First-principles data

crystal & symmetry & system & method & cell volume per atom [A^3/atom] & expt. \\
\hline
GdPdSn & P-62m & - & HSE06 & 22.1 & GdPdSn (Pnma): volume = 22.08 Å³/atom (diffraction) \\
cadmium metatitanate & I4/mcm, No. 140 & - & PBEsol & 11.0 & CdTiO3 (Pna21): volume = 11.03 Å³/atom (diffraction) \\
TiV2Co & Immm & - & MACE-MPA-0 (machine-learned potential) & 13.3 & - \\
MgRh6Pt & C2/m & - & PBEsol & 13.9 & - \\
Nb3 Si2 & P4/mbm, No. 127 & - & optB88-vdW & 16.2 & - \\
La1 Y4 & I4/m, No. 87 & - & r2SCAN & 34.1 & - \\
NbCo2 & P63/mmc & +1.6% biaxial strain in the (0001) plane & PET-OMat-S (machine-learned potential) & 12.9 & unstrained NbCo2 (Fd-3m): volume = 12.95 Å³/atom (diffraction) \\
Li1 Na1 O2 Zn1 & P3m1, No. 156 & [0001] axis strained uniaxially by -2.4% & LDA & 10.1 & - \\